Task: estimate the DFT-r2SCAN result for hexagonal As1 Ca1 Ni1 (P63/mmc, #194) (remark: the magnetic order is undecided).
Answer: largest atomic moment 0.17 μB, magnetisation 0.04 T, size of the spin polarisation at Fermi level 31 % and lead of parallel spins over the best other order 2 meV per magnetic atom

Task: estimate the DFT-r2SCAN result for hexagonal Mn1 N3 Sr3 (P63/m, #176) (wavelength: 800, thickness: 10).
Answer: least plasma energy over polarisations 0.42 eV, ratio of the second-greatest to the greatest of the three principal plasma energies 0.15, width of the clear window above the lowest plasmon 0.00 eV, reflectance at 800 nm 26 %, plasmonic quality −ε1/ε2 at 800 nm 0.00 and lightness L* 56

Q: What does r2SCAN+rVV10, averaged at 300 K give for cotunnite-type SrH2 (Pnma, #62)?
A: The mean hole mass is 2.59 mₑ.

Task: estimate the DFT-r2SCAN result for CaC2-type LuC2.
Answer: net magnetic moment 0.00 μB per atom

Task: estimate the DFT-r2SCAN result for cubic As1 Ir1 Sn1 (F-43m, #216).
Answer: formation energy -0.15 eV per atom

Task: estimate the time-dependent LDA result for Tc3BeAlSi4 (Imm2).
Answer: main peak of electron energy loss by TDDFT 21.7 eV

Q: What does DFT-r2SCAN give for CaNiGe2 (Cmcm)?
A: The net magnetic moment is 0.00 μB per atom.

Q: What does phonons alone in r2SCAN, at 300 K give for trigonal Cu1 K1 Sr1 (P-3m1, #164)?
A: The mean free path of electrons at 300 K in r2SCAN is 30.6 nm.

Task: estimate the PBEsol, Reuss's bound at 300 K result for rhombohedral Li2 O6 Ti1 W1 (R3, #146).
Answer: Reuss bulk modulus at 300 K by PBEsol 109 GPa

Task: estimate the at 0 K, r2SCAN+rVV10 result for tetragonal Li1 P1 S4 Zn1 (I-4, #82).
Answer: largest clamped Pockels coefficient r 3.07 pm/V, largest clamped n³r 30.4 pm/V and clamped n³r over the permittivity along the field in the best direction 4.26 pm/V

Task: estimate the DFT-HSE06 result for CsBePO4 (Pnma).
Answer: computed least direct gap 7.29 eV

Q: What does isotropic Eliashberg theory in r2SCAN give for Li2CuAl (F-43m)?
A: The superconducting temperature by isotropic Eliashberg theory in r2SCAN is 0.2 K.

Q: What does DFT-r2SCAN give for MoS2 (P63/mmc)?
A: The volume is 19.0 Å³ per atom.
In the lab, MoS2 (P63/mmc) shows a volume of 17.86 Å³/atom (diffraction).

Q: What does DFT-r2SCAN give for trigonal Ag1 Li2 Pd3 (P-3m1, #164)?
A: The resistivity at 300 K is 4.2 μΩ cm.

Q: What does r2SCAN, of the electrons alone, at long wavelengths give for orthorhombic Bi1 Na1 O6 Ti2 (Pmc21, #26)?
A: The refractive index is 2.458 and the birefringence is 0.123.
Experiment gives Na0.5Bi0.5TiO3 (alloy, R3c) a refractive index of 2.346 (film, at 2066 nm, ellipsometry).

Task: estimate the r2SCAN+rVV10 result for KNaAs2H4 (I4/mcm).
Answer: net magnetic moment 0.00 μB per atom

Task: estimate the DFT-r2SCAN result for monoclinic Be1 F3 Na1 (P21, #4).
Answer: electronic permittivity 1.78

Task: estimate the DFT-r2SCAN result for hexagonal O6 Pd1 Sr2 Ti1 (P63/mmc, #194).
Answer: net magnetic moment 0.00 μB per atom

Task: estimate the r2SCAN+rVV10 result for rhombohedral F6 Hg3 Sn1 (R-3, #148).
Answer: density 8.10 g/cm³, energy above competing phases 6 meV/atom and cohesive energy 3.04 eV/atom

Task: estimate the an optimally tuned hybrid (PBE-based) result for orthorhombic Ba3 I3 Sb1 (Pmmm, #47).
Answer: tuned share of exact exchange at short range 29.0 % and spread of the Wannier function that it's tuned on 6.14 Å²

Q: What does DFT-r2SCAN give for hexagonal Al1 C1 Lu1 O1 (P63mc, #186)?
A: The formation energy is -1.88 eV per atom.

Q: What does DFT-r2SCAN give for orthorhombic In1 Sr2 (Pnma, #62)?
A: The share of sunlight that a flat surface absorbs is 47 %, the plasmonic quality −ε1/ε2 at 555 nm is 0.55, the reflectance at 555 nm is 58 %, the transmittance of daylight through a film 10 nm thick is 35 %, the contrast of the reflectance between polarisations at 555 nm is 22 points and the ratio of the second-greatest to the greatest of the three principal plasma energies is 0.69.

Q: What does DFT-HSE06 give for Cs2LiAlCl6 (Fm-3m)?
A: The volume is 26.1 Å³ per atom.

Q: What does r2SCAN+rVV10 give for hexagonal Ba1 Li1 Sb1 (P63/mmc, #194)?
A: The mean electron effective mass is 0.40 electron masses.

Q: What does r2SCAN+rVV10 give for monoclinic O5 Rb2 Si2 (C2/c, #15)?
A: The formation energy is -2.76 eV per atom.
Experiment gives O5 Rb2 Si2 (phase not stated) a formation enthalpy of -564.7 kcal/mol (single crystal, 298 K).

Q: What does r2SCAN+rVV10 give for c-Na3PSe4?
A: The computed Kane energy of the transition across the least direct gap is 0.00 eV.

Task: estimate the DFT-PBEsol result for hexagonal Cu1 Pa2 Si3 (P-6m2, #187).
Answer: rise of pressure for each kelvin at fixed volume and 300 K by PBEsol 3.37 MPa/K

Task: estimate the DFT-PBE result for Cs2PbSe2 (Pm).
Answer: formation energy -0.84 eV per atom

Q: What does DFT-r2SCAN give for hexagonal Nb3 Pb1 S6 (P63/mcm, #193)?
A: The least plasma energy over polarisations is 0.55 eV, the share of sunlight that a flat surface absorbs is 67 %, the transmittance of daylight through a film 200 nm thick is 0.0 %, the ratio of the second-greatest to the greatest of the three principal plasma energies is 1, the reflectance at 555 nm is 35 % and the plasmonic quality −ε1/ε2 at 555 nm is 0.00.

Q: What does DFT-r2SCAN give for Li7Si2 (P6/mmm)?
A: The formation energy is -0.21 eV per atom.

Task: estimate the DFT-r2SCAN result for monoclinic Li2 O4 U1 (C2/m, #12).
Answer: formation energy -2.90 eV per atom
Measurements on Li2 O4 U1 (Pnma) find a formation enthalpy of -1967.4 kJ/mol, or -2.913 eV/atom (298.15 K, solution calorimetry).

Q: What does a fit to the RPA's screening (on r2SCAN's bands) give for trigonal Ga1 I1 Te1 (P3m1, #156)?
A: The inverse range of the screening is 1.14 Å⁻¹.